formula  space group  functional  result  observed
monoclinic C3H4EuN4O3  P2_1/c, No. 14  HSE06  calculated lowest direct bandgap 2.80 eV  -
monoclinic yttrium sesquibromide  C2/m, No. 12  HSE06  calculated lowest direct bandgap 1.26 eV; calculated band gap with SOC 1.17 eV  -
monoclinic C7H3CdNO4  P2_1/c, No. 14  HSE06  calculated lowest direct bandgap 4.53 eV; calculated band gap with SOC 4.47 eV  -
hexagonal InAl11O17  P6_3/mmc, No. 194  HSE06  calculated lowest direct bandgap 4.80 eV; calculated band gap with SOC 4.72 eV  -
rhombohedral K3MgIn3Cl8  R-3m, No. 166  HSE06  calculated lowest direct bandgap 4.07 eV; calculated band gap with SOC 4.00 eV  -
monoclinic Rb3LiV2Cl9  C2/m, No. 12  HSE06  calculated lowest direct bandgap 0.53 eV  -
rhombohedral CsBe2AcF8  R-3, No. 148  HSE06  calculated lowest direct bandgap 8.62 eV; calculated band gap with SOC 8.54 eV; calculated minimum direct band gap with spin-orbit coupling 8.54 eV  -
rhombohedral Hg3MnBr8  R-3m, No. 166  HSE06  calculated lowest direct bandgap 2.58 eV; calculated band gap with SOC 2.55 eV  -
CrAm2TaO6  C2/m  HSE06  calculated lowest direct bandgap 0.51 eV  -
monoclinic SeOCl2  P2_1/c, No. 14  HSE06  calculated lowest direct bandgap 4.38 eV; calculated band gap with SOC 4.32 eV  -
C6H10O5  C2  HSE06  calculated lowest direct bandgap 5.99 eV; calculated band gap with SOC 5.99 eV  -
trigonal KCrMo2O8  P-3m1, No. 164  HSE06  calculated lowest direct bandgap 4.36 eV  -
triclinic Sb6O5F8  P1, No. 1  HSE06  calculated lowest direct bandgap 4.39 eV; calculated band gap with SOC 4.29 eV; calculated minimum direct band gap with spin-orbit coupling 4.37 eV  -
tetragonal Cs3BeF5  I4/mcm, No. 140  r2SCAN  calculated lowest direct bandgap 6.93 eV  -
trigonal (NH4)2CrF6  P-3m1, No. 164  HSE06  calculated lowest direct bandgap 3.20 eV  -
triclinic C15H13ClN2O3  P-1, No. 2  HSE06  calculated lowest direct bandgap 2.95 eV; calculated band gap with SOC 2.78 eV  -
orthorhombic InGaAlSb3  Imm2, No. 44  GW (G₀W₀@r²SCAN)  calculated lowest direct bandgap 0.98 eV; QP renormalization factor Z_VBM 0.77; quasiparticle weight at the conduction band minimum 0.78; calculated band gap with SOC 0.77 eV; calculated minimum direct band gap with spin-orbit coupling 0.77 eV  -
β-Sr2CrO4  Pna2_1, No. 33  HSE06  calculated lowest direct bandgap 3.61 eV  Sr2CrO4 (I4/mmm): band gap 0.3 eV (film, in-plane optical conductivity)
scheelite-type rubidium metaperiodate  -  HSE06  calculated lowest direct bandgap 4.58 eV; calculated band gap with SOC 4.57 eV; calculated minimum direct band gap with spin-orbit coupling 4.58 eV  -
monoclinic Rb3Sc2UTe6  C2/m, No. 12  HSE06  calculated lowest direct bandgap 1.26 eV  -
rhombohedral Tl2NpTa3O12  R-3m, No. 166  HSE06  calculated lowest direct bandgap 2.47 eV; calculated band gap with SOC 2.17 eV; calculated minimum direct band gap with spin-orbit coupling 2.19 eV  -
monoclinic LuGeO3Cl  C2/m, No. 12  HSE06  calculated lowest direct bandgap 5.85 eV; calculated band gap with SOC 5.80 eV  -
orthorhombic KV2O4(IO3)3  Ima2, No. 46  HSE06  calculated lowest direct bandgap 2.82 eV; calculated band gap with SOC 2.80 eV; calculated minimum direct band gap with spin-orbit coupling 2.81 eV  -
trigonal CsRbIrF6  P312, No. 149  HSE06  calculated lowest direct bandgap 2.18 eV  -